According to PBEsol, pre-perovskite O3PbTi (I4/m) (at a pressure of 10 GPa) has a volume of 12.8 Å3/atom. As measured, O3PbTi (I4/m) at ambient pressure has a volume of 14.65 Å³/atom (293 K, diffraction).

According to PBEsol, the Pt-Al-Ni compound Pt3AlNi4 (Pmm2) has a volume of 12.6 Å3/atom.

At the PBEsol level, Mn4Co8Sn3Si (R-3m) shows a volume of 12.3 Å3/atom.

According to r²SCAN, the U-Pd-Bi compound UPdBi2 (P4/nmm) has a volume of 25.7 Å3/atom.

At the PBEsol level, the Fe-Co-Pd-Ni compound FeCoPd4Ni10 (C2/m) (-1% uniaxial strain parallel to [010]) shows a volume of 11.7 Å3/atom.

According to PBEsol, MnOTe2Y (C2/m) has a volume of 20.8 Å3/atom.

At the r²SCAN level, the Ti-Sn compound Ti3Sn (Pm-3m) shows a volume of 18.0 Å3/atom.

According to PET-OMat-S (machine-learned potential), Ag3LaGa2O6 (C2/m) has a volume of 14.5 Å3/atom.

At the PBEsol level, ordered Cd0.25Hg0.5Zn0.25S (P1) shows a volume of 23.6 Å3/atom.

At the HSE03 level, the Ti-Mn-Ir-Ru compound TiMnIrRu (P42/mmc) shows a volume of 14.2 Å3/atom.

At the PBEsol level, the Mn-Co compound Mn3Co2 (C2/c) shows a volume of 10.1 Å3/atom.

According to r²SCAN, ordered Hf0.5Zr0.5Mn2 (F-43m) (parallel spins) (remark: doubtful) has a volume of 14.5 Å3/atom.